{"compound": "chalcopyrite AgInS2", "space_group": "I-42d", "method": "HSE06", "volume per atom [A^3/atom]": 25, "expt.": "volume = 24.16 Å³/atom (diffraction)"}